| Formula | Space group | System | experiment | Method | Mean atomic volume [Å^3/atom] |
|---|---|---|---|---|---|
| MoO<sub>3</sub> | P2<sub>1</sub>2<sub>1</sub>2<sub>1</sub> | - | MoO3 (Pnma): volume = 12.69 Å³/atom (diffraction) | HSE | 12.4 |
| Y<sub>3</sub>AlTe<sub>4</sub>Se<sub>2</sub> | Cmc2<sub>1</sub> | - | - | r2SCAN+rVV10 | 30.1 |
| CsCdSb | P4/nmm | - | - | r2SCAN+rVV10 | 35.9 |
| Na<sub>2</sub>TaNbO<sub>4</sub> | P-6m2 | - | - | r²SCAN | 10.9 |
| MgHf2CoNi2Sb3 | Cm | - | - | r²SCAN | 18.4 |
| Ga<sub>2</sub>OF<sub>4</sub> | P2<sub>1</sub>/c | - | - | r²SCAN | 12.1 |
| PbBi<sub>2</sub>S<sub>4</sub> | R-3m | no spin | PbBi2S4 (Pnma): volume = 24.86 Å³/atom (diffraction) | r²SCAN | 27.1 |
| Cu<sub>2</sub>HgTiTe<sub>4</sub> | P-42m | - | - | r²SCAN | 29.2 |